Simulation summary

At the linear response in PBEsol level, Li2Cu3Al (R-3m) shows an EPC constant λ of 0.29.
According to linear response in PBEsol, SrNbO3 (Pnma) has an EPC constant λ of 0.23.
At the linear response in PBEsol level, ZrSn2 (Fddd) shows an EPC constant λ of 0.26.
According to linear response in PBEsol, CaLa3H2 (R-3m) has an EPC constant λ of 0.97.
At the linear response in PBEsol level, ScZr3N4 (Pm-3m) shows an EPC constant λ of 0.51.
According to linear response in PBEsol, Pd2GaSi (Fm-3m) has an EPC constant λ of 0.81.
According to linear response in r²SCAN, CaRu2P2 (I4/mmm) has an EPC constant λ of 0.29.
At the linear response in PBEsol level, Sc2MoC2N (P-3m1) shows an EPC constant λ of 1.17.
According to linear response in PBEsol, Rh2IrH (P-3m1) has an EPC constant λ of 0.42.
According to linear response in PBEsol, NiRhH2 (R-3m) has an EPC constant λ of 0.34.
At the linear response in r²SCAN level, LaRuSi3 (I4mm) shows an EPC constant λ of 0.46.
According to linear response in PBEsol, Lu2NiPd (P4/mmm) has an EPC constant λ of 0.30.
At the linear response in PBEsol level, Tl3Cu2Se3 (P4mm) shows an EPC constant λ of 0.24.
According to linear response in PBEsol, PbThTe (P4/nmm) has an EPC constant λ of 0.18.
According to linear response in PBEsol, LuAgPb (F-43m) has an EPC constant λ of 0.10.
According to linear response in PBEsol, TcSi (Pm-3m) has an EPC constant λ of 0.79.
According to linear response in PBEsol, OsB2 (P63/mmc) has an EPC constant λ of 0.65. In experiments on OsB2 (Pmmn), the electron–phonon coupling constant is 0.5 (by McMillan's formula, inverted McMillan formula).
According to linear response in PBEsol, SrAu5 (P6/mmm) has an EPC constant λ of 0.33.
At the linear response in PBEsol level, SrMo2N2 (R-3m) shows an EPC constant λ of 0.90.
At the linear response in PBEsol level, LaThSb2 (R-3m) shows an EPC constant λ of 0.22.
At the linear response in PBEsol level, Sc2ON (R-3m) shows an EPC constant λ of 0.33.
According to linear response in PBEsol, Pa3Te (Pm-3m) has an EPC constant λ of 0.20.
According to linear response in PBEsol, Zr3In (Pm-3m) has an EPC constant λ of 0.39.
According to linear response in PBEsol, Li5Sr (P6/mmm) has an EPC constant λ of 0.30.
According to linear response in r²SCAN, Sr2Ir5B4 (Fmmm) has an EPC constant λ of 0.71.
According to linear response in r²SCAN, SmIr3B2 (P6/mmm) has an EPC constant λ of 0.87.
According to linear response in PBEsol, LaSb3 (Pm-3m) has an EPC constant λ of 1.07.
According to linear response in PBEsol, LaRu2Ga2H (P4/mmm) has an EPC constant λ of 1.34.
According to linear response in PBEsol, ScNi2In (Fm-3m) has an EPC constant λ of 0.32.
At the linear response in PBEsol level, Zr2P3S (P4mm) shows an EPC constant λ of 0.51.
At the linear response in PBEsol level, MgRh6BeP3 (P-6m2) shows an EPC constant λ of 0.35.
At the linear response in PBEsol level, LuPb3 (Pm-3m) shows an EPC constant λ of 1.04.